Hf-Co-Ga compound HfCo6Ga5 [No. 65]; DFT-PBEsol; net magnetization 0.11 μ_B/atom
Ba2OTe [P4/nmm], P substituting for O, 1 in 8; AK13; net spin magnetisation per cell 0.987 Bohr magnetons; largest single-site spin moment (m_max) 0.344 Bohr magnetons
Cr4GeSe8 [No. 166]; OFR2; DOS near E_F (about ±0.4 eV) 0.490 states/eV per atom; spin polarization ratio near the Fermi energy 68.31 %; largest single-site spin moment (m_max) 3.010 Bohr magnetons
Sc6InGa [P4/mmm], neutral Sc vacancy (next to 4 In and 8 Sc), 32-atom cell; r2SCAN+SOC (remark: doubtful: the average over energy may be far from the value at the Fermi level itself, and can even change the other way); DOS near E_F (about ±0.4 eV) 1.304 states/eV per atom
Y4CSn2 [I4/mmm]; DFT-r2SCAN; formation energy -0.87 eV/atom
Zr-Sc-Co-Al compound ZrSc3Co8Al4 [No. 221]; DFT-r2SCAN; mass density 6.220 g/cm3; nearest-neighbor distance averaged over all atoms 2.540 angstrom; lattice parameter along the a axis 5.991 angstrom; mean separation ⟨d⟩ between zirconium and its 8 closest neighbors 2.705 angstrom; mean separation ⟨d⟩ between scandium and its 8 closest neighbors 2.633 angstrom
Sn2GeSi3C2 [No. 25]; DFT-r2SCAN; DOS near E_F (about ±0.4 eV) 0.236 states/eV per atom; energy of mixing ΔE_mix (reference states: Ge3Si3C2 and Sn3Si3C2, both in space group Pmm2) 76.97 meV per atom
Sn3NbS7Se [No. 156], bismuth-on-tin substitution (BiSn) (site 3 of 3), 1 out of 9; DFT (LDA) (remark: doubtful: it includes the strain energy of another functional's geometry); ΔE_sub 1.35 eV
Hf2FeCu [Fm-3m], (110) surface, 6.7 Å film; PBEsol+DMFT; highest long-lived on-site d-electron moment in the paramagnetic (PM) phase 0.299 Bohr magnetons; largest equal-time local magnetic moment of any d shell 1.804 Bohr magnetons; m*/m_band 1.154
SnNiRhLaSb [No. 129]; SevenNet-l3i5 (machine-learned potential); incompressibility 108 GPa
Sr-Ca-Pd-Ga compound SrCaPdGa [No. 38]; DFT-r2SCAN; lattice parameter along the a axis 4.369 angstrom; b 4.417 angstrom; cell length c 11.47 angstrom; mass density 4.560 g/cm3; nearest-neighbor distance averaged over all atoms 2.837 angstrom; closest atom–atom distance 2.523 angstrom
Ba-Mn-Bi compound BaMn2Bi2 [No. 11]; PBEsol+DMFT (remark: not the ground state); calculated electronic band gap 0.00 eV
Ti7Al6 [R-3m], neutral Ti vacancy (16-fold site), 52-atom cell, Ti-rich; DFT-r2SCAN; defect formation enthalpy ΔH_f 2.84 eV
Nb4AgSnC2 [P-6m2]; HISS; calculated electronic band gap 0.00 eV
3R β-CuCNS [R3m]; HSEsol; calculated widest band gap in the vicinity of the Fermi level 3.367 eV; calculated HOMO-LUMO gap 3.367 eV; vs expt.: band gap = 3.6 eV (beta, hexagonal (rhombohedral), powder, UV-visible absorption)
MnFe6Ge6 (manganese iron germanide) [No. 191]; DFT-PBEsol; volume per atom 12.8 Å^3/atom
Ru-Rh compound Ru4Rh5 [No. 139], (1 1 0) face, d_slab = 11.3 Å; optB88-vdW; calculated electronic band gap 0.00 eV
Mg-Au-Al compound MgAu7Al2 [No. 69], lithium-on-gold substitution (LiAu) (11-fold site), 1 out of 21; DFT-r2SCAN; DOS near E_F (about ±0.4 eV) 0.282 states/eV per atom
ordered AlP0.5As0.5 [No. 156], neutral phosphorus monovacancy (VP) (site 2 of 4), 64-atom cell, chemical potentials of the pure elements; r2SCAN+D4; defect formation enthalpy ΔH_f 4.61 eV
Nb4CoAs (niobium cobalt arsenide) [No. 124]; DFT-r2SCAN; lattice parameter along the a axis 6.208 angstrom; cell length c 5.079 angstrom; mass density 8.576 g/cm3; nearest-neighbor distance averaged over all atoms 2.563 angstrom; closest atom–atom distance 2.539 angstrom
Zn3HgS3Te [No. 8]; revM06; calculated electronic band gap 1.36 eV
Ca2Nb2O7 [Fd-3m], Au substituting for Nb, 1 in 8; DFT-HSE06; calculated HOMO-LUMO gap 1.177 eV
Ba3YHf2O9 (barium yttrium hafnium oxide) [No. 164], neutral hafnium monovacancy (VHf), 30-atom cell, chemical potentials of the pure elements; DFT-HSE06 (remark: doubtful: it includes the strain energy of another functional's geometry); defect formation enthalpy ΔH_f 21.72 eV
Sn5Te6 [C2/m], Sb substituting for Sn (site 1 of 3), 1 in 15; rev-vdW-DF2; DOS near E_F (about ±0.4 eV) 0.488 states/eV per atom
BaPdGe3 [I4mm], (100) surface, 6.8 Å film; HSE12s; WF 3.65 eV
Sr-Co-Ga compound SrCo2Ga2 [No. 139], (1 0 0) face, d_slab = 4.1 Å; r2SCAN+SOC; DOS near E_F (about ±0.2 eV) 0.563 states/eV per atom; largest single-site spin moment (m_max) 1.766 Bohr magnetons; maximum magnitude of the site-projected orbital moment 0.087 Bohr magnetons
FeCo3Ga4 [P4/mmm]; DFT-r2SCAN (remark: doubtful); net magnetization 0.38 μ_B/atom
WSi (tungsten silicide) [No. 129], (1 0 0) face, d_slab = 11.0 Å; rev-vdW-DF2; WF 4.61 eV
CoFCl [No. 11], ultrathin sheet, 1-layer-thick film; rVV10 (remark: doubtful); directionally averaged hole effective mass (harmonic mean) 5.834 m0
BiAsSe [Pnma], (110) surface, 5.2 Å film; DFT-HSE06; electron affinity χ 3.08 eV
Si3CSn2 [Cm]; PET-OMAD-S (machine-learned potential); Hill shear modulus 46.14 GPa; Young's modulus (Voigt–Reuss–Hill average) 117.5 GPa; Poisson's ratio ν_H in the Hill approximation 0.273; speed of sound (longitudinal, polycrystalline) 5.665 km/s; transverse acoustic velocity v_T in polycrystalline form 3.166 km/s; Debye characteristic temperature from elastic data 386.2 K
BaLa2MnS5 (barium lanthanum manganese sulfide) [No. 140], europium-on-lanthanum substitution (EuLa), 1 out of 8; DFT-PBEsol (remark: not the ground state); lattice parameter along the a axis 7.871 angstrom; cell length c 13.48 angstrom; doped-site bond distance d_avg, averaged over the 8 nearest neighbours 2.980 angstrom; change in average atomic volume -0.567 %